Calculated properties

We ran LAK on hexagonal AgNi [P6_3/mmc] (remark: doubtful: it includes the strain energy of another functional's geometry) and found that its formation energy is 0.45 eV per atom.
We ran RPBE on monoclinic Ge5Si7 [Cm] and found that its hole mass (harmonic mean over directions) is 0.165 m_e.
We ran PBEsol on rhombohedral As2Ga4InSb3 [R3m] and found that its density is 5.527 g/cm³, its mean distance to the nearest neighbour is 2.568 Å, its lattice constant a is 4.252 Å, its lattice constant c is 52.33 Å and its mean distance from the Sb site to its 4 nearest neighbours is 2.653 Å.
We ran r2SCAN+rVV10 on W [Im-3m] and found that its bulk modulus is 325 GPa. In experiments on it, the bulk modulus is 310 GPa (bcc, 298 K).
We ran PBE0 on Sc2Al3BN6 [Cm] and found that its calculated smallest direct gap is 5.000 eV.
When trigonal MgSe3Te3Zn5 [P3m1] (+1.12% shear strain between [11-20] and [0001]) is calculated with PBEsol, the hole mass (harmonic mean over directions) is 0.241 m_e, the energy relative to the unstrained cell is 0.175 meV/atom and the shear stress is 0.193 GPa.
When orthorhombic Al4CuIr2Ni [Cmmm] (-1.2% uniaxial strain along [010]) is calculated with LDA (VWN), the density of states within about 0.2 eV of the Fermi level is 0.297 states/eV per atom.
We ran PBEsol on tetragonal ordered In0.5Ga0.5Te [P4/mmm] and found that its lowest optical phonon at the zone centre (negative if imaginary) is 35.37 cm⁻¹.
When hexagonal CsLuMn2O6 [P-6m2] is calculated with PBE, the net magnetic moment is 0.59 μB per atom.
When tetragonal GeO4W [I-4m2] is calculated with PET-OMAD-S (machine-learned potential), the elastic constant C11 is 359.3 GPa, the elastic constant C12 is 81.93 GPa, the elastic constant C13 is 76.38 GPa, the elastic constant C33 is 100.1 GPa and the elastic constant C44 is -256.0 GPa.
When cubic Br6PTl3 [Fm-3m] (at 1 GPa) is calculated with PBE, the lattice constant a is 11.11 Å, the density is 5.446 g/cm³ and the mean distance to the nearest neighbour is 2.877 Å.
When FeTaO2Se2 [P2/m] is calculated with HSE06, the calculated band gap is 0.00 eV.
We ran PBE on wurtzite InSb [P63mc] and found that its bulk modulus is 36 GPa. In the lab, InSb (zincblende, F-43m) shows a bulk modulus of 47.4 GPa.
We ran SevenNet-l3i5 (machine-learned potential) on rhombohedral MgS6Sb2Ti [R3] and found that its volume is 22.8 Å³ per atom.
When vacancy-ordered double perovskite Br6K2Pt is calculated with LDA, the volume is 27.7 Å³ per atom. Measurements on it find a volume of 30.80 Å³/atom (diffraction).
We ran PET-OMat-S (machine-learned potential) on Hf2NbMoC4 [R3m] and found that its volume is 11.7 Å³ per atom.
When a nanosheet of ReSSe (on the lattice of WSSe) is calculated with SevenNet-0 (machine-learned potential) (remark: without LO-TO splitting), the highest zone-center phonon frequency is 343 cm⁻¹.
When InGaNSb [Pmn21] is calculated with PBEsol, the volume is 19.2 Å³ per atom.
We ran PET-OMat-S+D3(BJ) (machine-learned potential) on monoclinic ordered Ge1.5Si1.5N4 [C2] (+2.4% uniaxial strain along [001], other dimensions held) and found that its energy relative to the unstrained cell is 6.020 meV/atom and its uniaxial stress, positive in tension is 7.602 GPa.
When Ag4CuNiIn2 [Pmm2] is calculated with PBEsol, the density of states within about 0.2 eV of the Fermi level is 0.405 states/eV per atom.
We ran MACE-MPA-0 (machine-learned potential) on hexagonal Cd2Te3Zn [P6_3mc] and found that its formation energy is -0.48 eV per atom.
We ran PBE on Co2NiSi6 [I4/mmm] (+2% uniaxial strain along [100], other dimensions held) (remark: without LO-TO splitting) and found that its highest zone-center phonon frequency is 390 cm⁻¹.
When zinc blende GaSb (-2.4% uniaxial strain along [001]) is calculated with LDA, the density is 5.774 g/cm³, the mean distance to the nearest neighbour is 2.616 Å, the shortest distance from Ga to its first shell of neighbours is 2.616 Å, the longest distance from Ga to its first shell of neighbours is 2.616 Å and the mean transverse strain is 0.795 %. In experiments on unstrained GaSb (sphalerite, F-43m), the density is 5.619 g/cm³.
When tetragonal ordered CdS0.5Se0.5 [P4/mmm] (+0.8% uniaxial strain along [001]) is calculated with PBEsol, the mean transverse strain is -0.199 %.
When tetragonal AlAs6In5 [P-4m2] (at 6 GPa) is calculated with PBEsol, the volume is 25.0 Å³ per atom.
We ran PBEsol on rhombohedral AsNa4PZn [R3m] and found that its calculated band gap is 0.68 eV.
When tetragonal CdCl2F2Rb2 [P4/mmm] (on the lattice of K2CdF2Cl2) is calculated with PBE0, the calculated smallest direct gap is 6.104 eV.
We ran LDA on ZrPt2SnS8 [P2] (remark: doubtful: it includes the strain energy of another functional's geometry) and found that its formation energy is -0.77 eV per atom.
We ran SevenNet-0+D3(BJ) (machine-learned potential) on tetragonal Al2O6ScY [I-42m] and found that its volume is 9.8 Å³ per atom.
When triclinic AlCu [P-1] is calculated with r2SCAN, the volume is 13.7 Å³ per atom. In experiments on AlCu (C2/m), the volume is 14.03 Å³/atom (diffraction).
We ran PBEsol on rhombohedral Al2MgO6Sn [R32] and found that its volume is 9.6 Å³ per atom.
We ran HSE06@PBE on HfSiO4 [Cmmm] (+1.5% uniaxial strain along [001]) and found that its calculated band gap is 3.76 eV. In experiments on unstrained HfSiO4 (amorphous), the band gap is 6.0 eV.